First-principles data

trigonal Cd₃ZnSe₄ (P3m1, #156), constrained to the Cd₃ZnS₄ lattice
functional: evGW0@r2SCAN
calculated smallest direct gap: 2.065 eV

AgCd2InSe4 (Cm)
functional: HSE06
calculated smallest direct gap: 0.737 eV
hole mass (harmonic mean over directions): 0.303 m_e

rhombohedral CdZn₄S₅ (R3m, #160)
functional: HSE06
calculated smallest direct gap: 2.756 eV
measured: CdZn4S5 (alloy, F-43m): band gap 3.25 eV (film, 190 nm, optical absorption)

B2NP (I-42d), +2% uniaxial strain along [100]
functional: GFN1-xTB (tight binding)
calculated smallest direct gap: 2.760 eV

KNaLi2Se2 (P4mm)
functional: HSE06
calculated smallest direct gap: 3.138 eV
median energy of the optical transitions: 7.057 eV

rhombohedral InGaO₃ (R3c, #161)
functional: GGA-PBEsol
calculated smallest direct gap: 1.772 eV
measured: InGaO3 (β-Ga2O3 type, C2/m): band gap 3.3 eV (approximate)

tetragonal GaIn₄N₅ (I4̄m2, #119)
functional: r²SCAN
remark: doubtful: the gap is so narrow that the bands may be crossed or inverted
calculated smallest direct gap: 0.112 eV
measured: Ga0.2In0.8N (alloy, P63mc): band gap 0.98 eV (film, 10 K, photoluminescence)

monoclinic Cs₂KCo₃Se₆ (C2/m, #12), biaxial ε∥ = +1.2%, (100) plane
functional: GW (G0W0@PBEsol)
calculated smallest direct gap: 0.941 eV

rhombohedral RbBaSrO₆I (R3, #146), constrained to the CsBaSrO₆I lattice
functional: CAM-B3LYP
calculated smallest direct gap: 6.989 eV

orthorhombic SnSiGe₂ (Fmm2, #42)
functional: r²SCAN
remark: doubtful: the gap is so narrow that the bands may be crossed or inverted
calculated smallest direct gap: 0.038 eV

YScIn2N4 (Pmm2), -3% uniaxial strain along [001], other dimensions held
functional: GW (G0W0@HSE06)
calculated smallest direct gap: 3.046 eV

tetragonal KBa₂BiO (P4/mmm, #123), constrained to the KBa₂SbO lattice
functional: PBEsol0
calculated smallest direct gap: 1.324 eV

monoclinic ScSeF (C2/m, #12), constrained to the InSeF lattice
functional: HSE06+D3(BJ)
calculated smallest direct gap: 3.501 eV

tetragonal CdZnS₂ (P4̄m2, #115)
functional: DSH
calculated smallest direct gap: 2.964 eV

trigonal In₄Al₂AsSb₅ (P3m1, #156)
functional: r²SCAN
remark: doubtful: the gap is so narrow that the bands may be crossed or inverted
calculated smallest direct gap: 0.019 eV

rhombohedral Na₃LuBr₆ (R3, #146)
functional: r2SCAN+SOC
calculated smallest direct gap: 5.108 eV